Q: What does PET-MAD-S 1.6 (machine-learned potential) give for Ga2Al2B3As7 (space group I-4m2)?
A: The V/N is 18.7 A^3/atom.

Q: What does DFT-PBE give for 211 MAX phase V2AlC?
A: The V/N is 12.0 A^3/atom.

Task: estimate the DFT (r2SCAN) result for ScIn2YN4 (space group P3m1) (-1.5% biaxial strain in the (11-20) plane).
Answer: V/N 15.6 A^3/atom

Task: estimate the DFT (r2SCAN) result for NaSn2As2 (space group R-3m).
Answer: V/N 25.9 A^3/atom
When it is measured, the volume is 25.55 Å³/atom (diffraction).

Task: estimate the MACE-MPA-0 (machine-learned potential) result for NaAu2 (space group Fd-3m) (at 2.5 GPa).
Answer: V/N 20.3 A^3/atom
Experiment gives NaAu2 (Fd-3m) at ambient pressure a volume of 20.16 Å³/atom (diffraction).

Task: estimate the PET-MAD-S 1.6+D3(BJ) (machine-learned potential) result for trigonal Se (space group P3221) (remark: doubtful: it relaxed to a cell whose proportions differ from the given one's by over 8%).
Answer: V/N 27.6 A^3/atom
Measurements on it find a volume of 26.10 Å³/atom (diffraction).

Task: estimate the EAM (force field) result for Ti2CoCu (space group P4/mmm) (+2% strain applied along the [100] axis).
Answer: V/N 14.5 A^3/atom

Task: estimate the PET-OMat-S (machine-learned potential) result for cubic CsPbBr3 (space group Pm-3m) ((111) biaxial strain, ε = -1%).
Answer: V/N 43.0 A^3/atom
As measured, unstrained CsPbBr3 (Pm-3m) has a volume of 40.45 Å³/atom (diffraction).

Q: What does DFT-PBE give for Ba2MgF6 (space group P-3m1)?
A: The V/N is 17.2 A^3/atom.

Task: estimate the DFT-PBE result for PdNi7Ge4Si4 (space group Pm) ((001) biaxial strain, ε = +0.75%).
Answer: V/N 13.4 A^3/atom

Task: estimate the DFT-PBEsol result for ordered Mg0.6Cd0.4O (space group I4/mmm).
Answer: V/N 11.1 A^3/atom

Task: estimate the PET-MAD-S 1.6+D3(BJ) (machine-learned potential) result for TiSnSe4 (space group P3m1) (+1.5% uniaxial strain along [0001]).
Answer: V/N 24.6 A^3/atom

Task: estimate the PET-OMat-S (machine-learned potential) result for ZrS2 (space group Pca21).
Answer: V/N 20.3 A^3/atom

Task: estimate the EAM (force field) result for Ti3MoAl8 (space group Amm2) (+0.75% strain applied along the [100] axis).
Answer: V/N 17.1 A^3/atom

Task: estimate the DFT-PBE result for PdPt2Te3 (space group Cmc21) ((001) biaxial strain, ε = -2%).
Answer: V/N 22.0 A^3/atom

Q: What does revPBE give for IrCu3N (space group Pm-3m)?
A: The V/N is 11.9 A^3/atom.

Task: estimate the PBEsol+D3(BJ) result for HgF2 (space group Fm-3m).
Answer: V/N 13.5 A^3/atom
Experiment gives it a volume of 14.17 Å³/atom (diffraction).

Task: estimate the EAM (force field) result for PdCo (space group P-3m1).
Answer: V/N 13.2 A^3/atom

Task: estimate the rigid-ion Morse (force field) result for Sr2ZrSnO6 (space group C2/m).
Answer: V/N 13.7 A^3/atom

Q: What does PET-OMat-S (machine-learned potential) give for W2Ti2Si3Ge (space group Pmm2) ((010) biaxial strain, ε = +2%)?
A: The V/N is 15.3 A^3/atom.

Q: What does r2SCAN+rVV10 give for Hf2SnSe6 (space group P-3m1)?
A: The V/N is 25.6 A^3/atom.

Q: What does MACE-MPA-0 (machine-learned potential) give for Sn3P2 (space group Pn-3m)?
A: The V/N is 28.3 A^3/atom.

Task: estimate the DFT-PBE result for SrGaSi2 (space group P4/mmm) (at 0.5 GPa).
Answer: V/N 20.9 A^3/atom

Q: What does rSCAN give for wurtzite ZnTe?
A: The V/N is 28.6 A^3/atom.
In the lab, it shows a volume of 27.59 Å³/atom (diffraction).

Task: estimate the MACE-MPA-0 (machine-learned potential) result for ZrSnTe (space group P4/nmm).
Answer: V/N 24.4 A^3/atom

Task: estimate the DFT (LDA) result for niccolite (NiAs) (under 10 GPa pressure).
Answer: V/N 12.8 A^3/atom
Experimentally, NiAs (P63/mmc) at ambient pressure has a volume of 14.07 Å³/atom (diffraction).

Q: What does DFT-PBEsol give for AuSbTe2 (space group P3m1)?
A: The V/N is 34.5 A^3/atom.

Task: estimate the MACE-MPA-0 (machine-learned potential) result for HfGeSi2O8 (space group P3m1) (under 3 GPa pressure).
Answer: V/N 20.7 A^3/atom

Q: What does SevenNet-0 (machine-learned potential) give for NaBaHfBiO6 (space group I-4m2)?
A: The V/N is 14.8 A^3/atom.

Q: What does CHGNet 0.3.0 (machine-learned potential) give for Hf2TiN3 (space group P-3m1) ((0001) biaxial strain, ε = -4.5%)?
A: The V/N is 10.7 A^3/atom.

Task: estimate the PET-OMat-S (machine-learned potential) result for RhGe (space group F-43m).
Answer: V/N 21.0 A^3/atom
Experiment gives RhGe (Pnma) a volume of 15.01 Å³/atom (diffraction).

Q: What does PET-OMAD-S (machine-learned potential) give for LaGa2N3 (space group P-3m1)?
A: The V/N is 11.9 A^3/atom.